| formula | space group | system | functional | remark | volume [Å³/atom] | measured |
|---|---|---|---|---|---|---|
| magnesium tin zinc oxide Mg4SnZnO6 | P2/m | under 2 GPa pressure | GGA-PBEsol | - | 10.4 | - |
| Ga3Al2InN3P3 | P31m | (11-20) plane strained biaxially by +1.5% | PET-MAD-S 1.6 (machine-learned potential) | - | 16.2 | - |
| γ-CuTi-type TiAg | - | under uniaxial strain of +1.5% in the [100] direction | GGA-PBEsol | - | 16.7 | unstrained TiAg (P4/mmm): volume = 17.17 Å³/atom (diffraction) |
| ordered Mg0.5Zn0.5O | Pmc21 | - | rigid-ion Morse (force field) | - | 11.8 | - |
| InAlPAs | Pmm2 | under 0.5 GPa pressure | GGA-PBEsol | - | 23.8 | - |
| TaVO5 | I4mm | - | PET-MAD-S 1.6 (machine-learned potential) | - | 16.9 | TaVO5 (Pnma): volume = 16.19 Å³/atom (diffraction) |
| ScSbSTe2 | R3m | - | PBE+D3(BJ) | - | 26.3 | - |
| TaNb3As2P2 | Cm | (001) plane strained biaxially by +1% | r²SCAN | - | 16.9 | - |
| HfZrMoN3 | P3m1 | - | MACE-MPA-0 (machine-learned potential) | - | 11.4 | - |
| ruthenium iridium oxide RuIrO4 | P-421m | (110) plane strained biaxially by +3% | GGA-PBEsol | - | 10.9 | - |
| willemite-II Si3N4 | I-43d | at 4 GPa | MS2 | - | 9.4 | Si3N4 (P63/m) at ambient pressure: volume = 10.39 Å³/atom (150 K, diffraction) |
| Li2Ca intermetallic | Fd-3m | - | MACE-MPA-0 (machine-learned potential) | - | 28.3 | volume = 28.94 Å³/atom (diffraction) |
| thortveitite-type Cd2As2O7 | - | - | CHGNet 0.3.0 (machine-learned potential) | - | 14.5 | volume = 13.55 Å³/atom (293 K, diffraction) |
| scandium yttrium aluminum nitride Sc3Y2Al3N8 | Cm | - | GGA-PBE | - | 11.6 | - |
| Ta2MnFe intermetallic | P4/mmm | - | PET-OMat-S (machine-learned potential) | - | 14.3 | - |
| tantalum niobium nitride Ta5NbN6 | Pmm2 | - | PET-OMAD-S (machine-learned potential) | - | 10.6 | - |
| LiAgCO3 | P21 | P21 ordered phase, 67% dissimilar pairs | PBEsol+D3 | - | 10.6 | - |
| KGaSiO4 | P63 | - | LDA | - | 14.0 | - |
| PdSiAs | F-43m | - | GGA-PBE | - | 18.5 | - |
| IrNiCuAl | P4mm | - | MACE-MPA-0 (machine-learned potential) | doubtful: it relaxed to a cell whose proportions differ from the given one's by over 8% | 12.5 | - |
| Ta2O5 | Cmmm | +2% biaxial strain in the (100) plane | RPBE | - | 14.6 | unstrained Ta2O5 (Pmmm): volume = 12.73 Å³/atom (diffraction) |
| TaMnCoAl intermetallic | F-43m | - | RPBE | - | 13.3 | - |
| K2SbNbO6 | Fm-3m | - | GGA-PBEsol | - | 12.6 | - |
| SnS2 | Ibam | - | r²SCAN+rVV10 | - | 28.9 | - |